Task: estimate the PET-OMat-S (machine-learned potential) result for hexagonal MnFeP (P-62m).
Answer: energy of formation -0.60 eV per atom

As measured, unstrained PbTiO3 (P4mm) has a volume of 12.67 Å³/atom (158 K, diffraction).
Q: What does GGA-PBEsol give for tetragonal PbTiO3 (P4mm) (-1% biaxial strain in the (110) plane)?
A: The volume is 12.4 Å³ per atom.

When SiP2O7 (AIII, monoclinic, P21/c) is measured, the density is 3.046 g/cm³ (single crystal, X-ray density, X-ray diffraction).
Task: estimate the GGA-PBEsol result for SiP2O7 (P63/m).
Answer: lattice constant a 4.739 Å, lattice constant c 12.05 Å, density 2.862 g/cm³ and mean distance to the nearest neighbour 1.550 Å

Q: What does GGA-PBEsol give for WMoRuCo (Pmmm) (lattice fixed to that of NbMoRuCo)?
A: The density of states within about 0.2 eV of the Fermi level is 0.821 states/eV per atom, the mean Fermi velocity is 5.134 10⁵ m/s and the largest spin moment on one atom is 0.000 μB.

Task: estimate the rigid-ion Morse (force field) result for LiFeO2 (P63mc) ((0001) biaxial strain, ε = +0.75%) (remark: not the ground state).
Answer: volume 8.7 Å³ per atom

Task: estimate the vdW-DF2 result for TiPBr (P-6m2) ((0001) biaxial strain, ε = +1.5%).
Answer: energy relative to the unstrained cell 4.570 meV/atom and mean in-plane stress, positive in tension 1.838 GPa

Q: What does r2SCAN meta-GGA give for LaYIn2O6 (P3m1) (at 3 GPa)?
A: The mean electron mass is 0.36 electron masses.

In experiments on unstrained ZrSiO4 (phase not stated), the band gap is 6.5 eV (approximate).
Task: estimate the GGA-PBEsol result for ZrSiO4 (P321) (lattice fixed to that of GeSiO4).
Answer: theoretical band gap 4.54 eV

Task: estimate the GGA-PBEsol result for anti-Ruddlesden–Popper Ba4As2O (I4/mmm) ((100) biaxial strain, ε = +0.8%).
Answer: hole mass (harmonic mean over directions) 0.251 m_e, energy relative to the unstrained cell 1.197 meV/atom and mean in-plane stress, positive in tension 0.755 GPa

Q: What does GGA-PBE give for BaSrF2Cl2 (Imma) (+0.75% uniaxial strain along [001])?
A: The volume is 22.5 Å³ per atom.

Task: estimate the PW91 result for NiCu (P-6m2).
Answer: volume 11.4 Å³ per atom

Q: What does EAM (force field) give for NiFe (Pm-3m)?
A: The energy relative to the P4/mmm structure is 57.76 meV/atom.

Q: What does PET-OMAD-S (machine-learned potential) give for SnGe2N4 (Imma)?
A: The lowest optical phonon at the zone centre (negative if imaginary) is 106.2 cm⁻¹.

Experiment gives ZnSiO3 (C2/c) a volume of 11.05 Å³/atom (diffraction).
Q: What does DFT-LDA give for ZnSiO3 (Ibam) (relaxed from Ibam)?
A: The volume is 13.6 Å³ per atom.

Task: estimate the GGA-PBEsol result for K2CoNiF6 (P4/mmm) (+1% (001) biaxial strain, out-of-plane dimension fixed).
Answer: theoretical band gap 0.00 eV

Task: estimate the vdW-DF result for LuIn2GaO6 (R3).
Answer: theoretical smallest direct gap 1.721 eV